First-principles data

1. CoNbO4 (I41md): r²SCAN+rVV10 volume 10.1 Å^3/atom [measured: CoNbO4 (C2/m): volume 11.76 Å³/atom (diffraction)]